Computed values

Cd2SSe [P-4m2] (-0.8% biaxial strain in the (001) plane) was studied in revTPSS, where its V/N equals 27.3 Å³ per atom.

Si$_{4}$VW [Cmmm] was studied in PBEsol, where its V/N equals 13.0 Å³ per atom.

Within PBE+D3(BJ), In2SbAs [P-4m2] is found to have a V/N of 32.1 Å³ per atom.

Within PBEsol, gamma-AlTi [P4/mmm] (under biaxial strain of +1.5% in the (001) plane) is found to have a V/N of 16.0 Å³ per atom.

Within PBEsol, cubic CNb is found to have a V/N of 11.0 Å³ per atom. As measured, it has a volume of 11.16 Å³/atom (diffraction).

rock-salt NaBr [Fm-3m] was studied in PBE, where its V/N equals 27.4 Å³ per atom. When it is measured, the volume is 26.64 Å³/atom (diffraction).

Ge$_{3}$Si [P$\bar{4}$m2] was studied in r2SCAN, where its V/N equals 22.1 Å³ per atom.

NbRh [P63/mmc] was studied in MACE-MPA-0 (machine-learned potential), where its V/N equals 18.2 Å³ per atom. When NbRh (P4/mmm) is measured, the volume is 15.38 Å³/atom (diffraction).